Calculations on cubic antiperovskite Ca3GeO in Pm-3m with LDA yield a volume of 20.0 Å³/atom. Experimentally, Ca3GeO (Pm-3m) has a volume of 21.14 Å³/atom (diffraction). Calculations on Sr3Ni2O5 in Immm with rigid-ion Morse (force field) (remark: doubtful: it relaxed to a cell whose proportions differ from the given one's by over 8%) yield a volume of 14.6 Å³/atom.